DFT results

* orthorhombic V₂NbTa₂C₅(001) (#71), slab thickness = 7.7 Å: DFT (PBEsol) average nearest-neighbor distance ⟨dNN⟩ 2.119 Å, film thickness measured between the outermost atomic centers 6.123 Å, separation of the closest pair of atoms 2.046 Å
* orthorhombic ordered Si₀.₅Ge₀.₅(010) (#38), 5.9 Å thick hydrogen-passivated film: MACE-MPA-0 (machine-learned potential) γ (relative to bulk and molecular H₂) 0.198 J/m2
* 6H-zinc sulphide(10-10) (#186), slab thickness = 4.4 Å: r2SCAN meta-GGA surface energy γ 0.91 J/m2
* tetragonal ordered Ge₀.₅Si₀.₅O₂ (#109), B_Ge, sublattice concentration 1/6: MACE-MPA-0 (machine-learned potential) energy of substitution 1.20 eV
* monoclinic ordered In₀.₅Ga₀.₅Se (#8), 2D sheet, N = 4 layers: rVV10 (remark: doubtful) ionization energy 5.33 eV
* rhombohedral ScGa₂AlO₆ (#146): RPBE (remark: doubtful) hole effective mass (harmonic mean over directions) 2.024 m_e
* NaMoO2 (R-3m), (11-20) surface, 8.5 Å film: r2SCAN meta-GGA average nearest-neighbor distance ⟨dNN⟩ 2.098 Å, film thickness measured between the outermost atomic centers 7.793 Å, separation of the closest pair of atoms 1.972 Å
* NaCl-type barium selenide: DFT (PBE) polycrystalline longitudinal elastic wave velocity vl 3.632 km/s, S-wave velocity of the polycrystalline material 2.087 km/s, ΘD (elastic) 207.2 K
* monoclinic Hf₃SSe₅ (#8): PBE+D3(BJ) length of lattice vector a 13.69 Å, b-axis lattice constant 3.703 Å, cell length c 8.805 Å, mass density 7.429 g cm⁻³, average nearest-neighbor distance ⟨dNN⟩ 2.621 Å, conventional unit-cell parameter β 105.5 deg
* tetragonal AuO₂ (gold dioxide) (#141): DFT (PBEsol) volume per atom 13.6 A^3/atom
* brookite titanium dioxide, Zr_Ti, sublattice concentration 1/16: DFT (PBE) energy of substitution -0.83 eV
* WC-type MoN (P-6m2), (11-20) surface, 5.7 Å film: DFT (PBE) work function Φ 4.35 eV [experimental value: MoN (phase not stated): work function 5.33 eV (capacitor top electrode material)]
* Sn2Ge2Se3Te (Pm): rev-vdW-DF2 volume per atom 26.5 A^3/atom
* chalcopyrite zinc germanium phosphide: DFT (PBE) volume per atom 20.6 A^3/atom [experimental value: volume 20.05 Å³/atom (diffraction)]
* ZrSeS, 2D sheet: DFT (PBE) computed band gap 0.57 eV
* tetragonal CuI (copper iodide) (#129), 2D sheet, N = 5 layers: PBE+D3(BJ) ionization energy 4.59 eV [experimental value: CuI (F-43m): ionisation energy 6 eV (photoemission threshold)]
* TaMoN2 (P-3m1), neutral Mo vacancy, 36-atom cell: DFT (PBE) mean outward NN displacement Δr around the defect 0.051 Å, maximum host-atom displacement 0.165 Å
* eta-AuSn₄ (#68): r2SCAN meta-GGA mean density of states in a window of roughly ±0.2 eV centred on EF 0.397 states/eV per atom
* tetragonal Pb₄SnSe₅(100) (#139), slab thickness = 4.3 Å: DFT (PBE) electron affinity (EA) 3.15 eV
* HfO2 (P42/nmc), (100) surface, 9.0 Å film: DFT (PBEsol) computed band gap 3.11 eV [experimental value: bulk HfO2 (P21/c): band gap 5.9 eV]
* cubic SrPbNb₂O₆ (#225): r2SCAN meta-GGA mean density of states in a window of roughly ±0.4 eV centred on EF 0.295 states/eV per atom, GH 61.90 GPa, polycrystalline Young's modulus (Hill) 167.7 GPa, polycrystalline Poisson's ratio ν (Hill average) 0.355, polycrystalline longitudinal elastic wave velocity vl 6.175 km/s, S-wave velocity of the polycrystalline material 2.928 km/s
* monoclinic TaW₅Nb₂C₆ (#6): DFT (PBE) volume per atom 11.8 A^3/atom
* orthorhombic WAlSb (#42): DFT (PBE) mass density 10.57 g cm⁻³, average nearest-neighbor distance ⟨dNN⟩ 2.793 Å, mean nearest-neighbour (NN) distance of antimony for a coordination number of 10 2.864 Å
* trigonal GaAl₂N₃ (#156), neutral Ga_Al (site 3 of 4), 48-atom cell, μi = μi(pure element): DFT-LDA (remark: doubtful: it includes the strain energy of another functional's geometry) E_f 1.82 eV
* hexagonal MnSb (manganese antimonide) (#194), (11-20) face, slab thickness = 4.0 Å: DFT (PBEsol) work function Φ 4.46 eV
* cubic ordered In₀.₇₅Ga₀.₂₅N (#215): DFT (PBE) (remark: doubtful: it includes the strain energy of another functional's geometry) heat of formation 0.03 eV atom⁻¹
* cubic Sc₆InSnC₂ (#225): DFT (PBE) Γ-point frequency of the computational cell's topmost phonon branch 514.1 1/cm, excess enthalpy over a mechanical mixture of Pm-3m Sc₃SnC and Pm-3m Sc₃InC -11.23 meV/atom
* tetragonal AgCuO(100) (#95), slab thickness = 13.2 Å: LAK ionization energy 5.48 eV
* rhombohedral Ti₄C₃N (#166): DFT (PBEsol) (remark: doubtful: it includes the strain energy of another functional's geometry) heat of formation -1.19 eV atom⁻¹
* orthorhombic Ni₃Sn (#59): AM05 mean density of states in a window of roughly ±0.4 eV centred on EF 0.784 states/eV per atom
* 1T-platinum diselenide (#164), 2D sheet, N = 2 layers: PBE+D3(BJ) ionization energy 4.79 eV
* rhombohedral Mn₃CuC (#166): DFT (PBEsol) electron spin polarization in an energy window around EF -6.88 %, maximum spin magnetic moment on a single atom 1.984 μB